Calculated properties

Compound  Symmetry  Case  observed  Functional  Remark  Result
Al2InMgSr  Imm2, No. 44  Sr-site Ca (CaSr), 1 in 9  -  PET-OMAD-S (machine-learned potential)  -  energy of substitution 0.21 eV
O4TiV  P2_1/m, No. 11  (010) surface plane, 9.2 Å film  -  hybrid DFT (HSE06)  -  average nearest-neighbor distance 1.758 Å; height difference between the highest and lowest nuclei in the film 7.890 Å; shortest interatomic distance d_min 1.667 Å
ordered Sn0.125Ge0.5625Si0.3125  Cm, No. 8  -  -  vdW-DF3-opt2  -  D(E) averaged from about 0.4 eV below to about 0.4 eV above E_F 0.087 states/eV per atom
GaZr2  P6_3/mmc, No. 194  -  GaZr2 (I4/mcm): volume = 20.39 Å³/atom (diffraction)  PET-MAD-S 1.6 (machine-learned potential)  -  atomic volume 19.9 Å³ per atom
Sc2In2GaN5  R-3m  neutral Sc vacancy, 30-atom cell  -  DFT (r2SCAN)  -  mean radial displacement of the defect's first coordination shell (positive outward) 0.147 Å; max. displacement of host atoms 0.164 Å
Ge2C  I41/amd  -  -  DFT (r2SCAN)  -  D(E) averaged from about 0.4 eV below to about 0.4 eV above E_F 0.118 states/eV per atom
Pt4Se5Te5Ti  P3m1, No. 156  Te-site S (STe) (site 2 of 5), 1 in 15  -  rVV10  -  D(E) averaged from about 0.4 eV below to about 0.4 eV above E_F 0.450 states/eV per atom; near-E_F spin polarization 8.20 %; total spin moment m_s of the cell 0.629 μ_B; largest local magnetic moment (spin contribution) 0.193 μ_B
PtCu3  Pm-3m  Pb substituting for Cu, 1 in 24  -  PET-OMAD-S (machine-learned potential)  -  energy of substitution 0.70 eV
Cr2NRh  R3m, No. 160  (11-20) surface plane, 6.7 Å film  -  DFT (PBEsol)  doubtful  net spin moment 0.08 Bohr magnetons per atom
CaIn2Ir4Ge4  -  (001) film, about 13 Å thick (on the ordered crystal's own axes), with Sn for the outermost Ge  -  hybrid DFT (HSE06)  -  E_vac − E_F 4.74 eV
Ni4RhSc  F-43m, No. 216  neutral Sc antisite on the Rh site (ScRh), 24-atom cell, from the pure elements  -  DFT-LDA  doubtful: it includes the strain energy of another functional's geometry  formation enthalpy -2.32 eV
TaZn7  Fm-3m, No. 225  Zn-site Al (AlZn) (next to 12 Zn), 1 in 28  -  hybrid DFT (HSE06)  doubtful  D(E) averaged from about 0.4 eV below to about 0.4 eV above E_F 0.252 states/eV per atom
Ca2Ag  I4/mmm  (100) surface, 5.5 Å film  -  DFT (r2SCAN)  -  E_vac − E_F 3.17 eV
CoS2Ti6  P31m, No. 157  neutral Co antisite on the Ti site (CoTi) (11-fold site), 27-atom cell  -  DFT (r2SCAN)  -  mean radial displacement of the defect's first coordination shell (positive outward) -0.028 Å; max. displacement of host atoms 0.198 Å
wolframite nickel(II) tungstate  -  Ni-site P (PNi), 1 in 4  undoped NiWO4 (wolframite, P2/c): band gap = 2.97 eV  DFT (r2SCAN)  not the ground state; doubtful  calculated widest DOS gap near the Fermi level E_F 0.753 eV
MoReS8VW  Cm, No. 8  -  -  rVV10  -  formation energy referenced to the Imm2 phases of W2VReS8 and Mo2VReS8 -1.158 meV/atom